DFT results

According to HSE12s, a (001)-oriented monoclinic intermetallic AgZn4 surface (C2/m) (film thickness 5.5 Å) (remark: doubtful) has a workfunction of 3.92 eV.
According to DFT (PBEsol), a (110)-oriented tetragonal intermetallic Ba2SrGa surface (P4/mmm) (film thickness 14.5 Å) has a workfunction of 2.57 eV.
At the DFT (r2SCAN) level, a (100)-oriented orthorhombic ordered Mg0.25Zn0.75O surface (Cmcm) (film thickness 7.8 Å) shows a workfunction of 5.96 eV.
At the DFT (PBEsol) level, a (010)-oriented orthorhombic intermetallic CaYRhGa surface (Amm2) (film thickness 6.0 Å) shows a workfunction of 3.42 eV.
At the DFT (LDA) level, the (100) surface of ZrNiSi (Imm2) (9.8 Å film) shows a workfunction of 4.49 eV.
According to HSE03, the (100) surface of LaCuRhGe2 (I-4m2) (4.2 Å film) has a workfunction of 3.71 eV.
According to PBEsol+D3(BJ), a (100) film of RbO2 (about 10 Å thick) has a workfunction of 3.77 eV.
According to DFT (r2SCAN), a (100) thin film of intermetallic Hf2IrCo2 (thickness t ≈ 10 Å (ordered-cell indices), Fe substitution at the outermost Co sites) has a workfunction of 3.50 eV.
At the r2SCAN+SOC level, the (100) facet of tetragonal BaIrGe (barium iridium germanide) (P4/nmm) (film thickness 10.5 Å) shows a workfunction of 2.50 eV.
According to DFT (PBEsol), a (110) thin film of MoO2 (molybdenum oxide) (thickness t ≈ 10 Å) has a workfunction of 5.31 eV.
According to DFT (PBEsol), a (110)-oriented tetragonal intermetallic Ba5Ga surface (P4/mmm) (film thickness 5.8 Å) has a workfunction of 2.40 eV.
According to r2SCAN+D3(BJ), a (11-20)-oriented trigonal intermetallic Pt2Pd7 surface (P-31m) (film thickness 9.5 Å) has a workfunction of 5.07 eV.
According to DFT (r2SCAN), a (10-11)-oriented rhombohedral intermetallic Pt6Zn8Al surface (R-3) (film thickness 11.7 Å) has a workfunction of 4.58 eV.
At the DFT (PBEsol) level, a (001)-oriented monoclinic intermetallic Mg5Pd6Sn surface (P2/m) (film thickness 19.9 Å) shows a workfunction of 4.20 eV.
At the sX-LDA level, the (11-20) surface of BaZn2Al (R3m) (8.7 Å film) shows a workfunction of 2.94 eV.
According to hybrid DFT (HSE06), the (010) facet of monoclinic Sr2Ni2Sn2N (strontium nickel tin nitride) (C2/m) (film thickness 4.2 Å) has a workfunction of 2.82 eV.
At the PBEsol+SOC level, a free-standing 2D crystal of rhombohedral RhMn3Te8 (rhodium manganese telluride) (R-3m) (1 monolayer) shows a workfunction of 4.75 eV.
According to hybrid DFT (HSE06), the (101) surface of V3Mo2Ru (P4/mmm) (11.4 Å film) has a workfunction of 3.76 eV.
According to rev-vdW-DF2, a (10-11)-oriented cubic V surface (Im-3m) (film thickness 10.2 Å) has a workfunction of 4.94 eV. As measured, V (Im-3m) has a work function of 4.3 eV (bulk).
According to DFT (PBEsol), the (100) surface of Ti4NbGa3 (I4/mmm) (10.9 Å film) has a workfunction of 4.53 eV.
According to r2SCAN+SOC, a (11-20)-oriented rhombohedral intermetallic SrAu3 surface (R-3m) (film thickness 11.7 Å) has a workfunction of 4.10 eV.
At the DFT (r2SCAN) level, a (11-20)-oriented trigonal intermetallic SrMgCu2Ga2 surface (P-3m1) (film thickness 4.3 Å) shows a workfunction of 3.74 eV.
According to SOGGA, the (001) facet of orthorhombic YCoGe2 (yttrium cobalt germanide) (Cmcm) (film thickness 6.1 Å) has a workfunction of 4.18 eV.
According to HSEsol, the (001) facet of orthorhombic Y2InN (yttrium indium nitride) (Cmcm) (film thickness 9.6 Å) has a workfunction of 3.03 eV.
According to DFT (PBEsol), a (10-10)-oriented trigonal intermetallic AuCu2InSn4 surface (P-3m1) (film thickness 11.3 Å) has a workfunction of 4.14 eV.
According to r2SCAN+SOC, a (010)-oriented monoclinic intermetallic SrAu2Sn2 surface (P2_1/m) (film thickness 9.2 Å) has a workfunction of 3.94 eV.
At the DFT (r2SCAN) level, a (100) thin film of intermetallic PdGa3 (approx. thickness 8 Å, Al instead of the outermost Ga) shows a workfunction of 4.11 eV.
At the r2SCAN+rVV10 level, a (100)-oriented orthorhombic intermetallic SrCo2Ga5 surface (Immm) (film thickness 5.9 Å) shows a workfunction of 3.96 eV.
According to BEEF-vdW, a (100) thin film of intermetallic Au2InSn (~8 Å thick ({11-20} of the parent hexagonal lattice), outermost In replaced by Sb) has a workfunction of 4.73 eV.
According to DFT (r2SCAN), a (110) thin film of intermetallic ZrCu2In (thickness t ≈ 9 Å) has a workfunction of 4.53 eV.
At the MS-PBEl level, a (100)-oriented tetragonal intermetallic Pt2CuGa surface (I4/mmm) (film thickness 9.9 Å) shows a workfunction of 4.88 eV.
At the optB86b-vdW level, the (110) surface of FeSi2 (P4/mmm) (5.7 Å film) shows a workfunction of 5.01 eV. In the lab, FeSi2 (Cmce) shows a work function of 4.7 eV (film, ultraviolet photoelectron spectroscopy).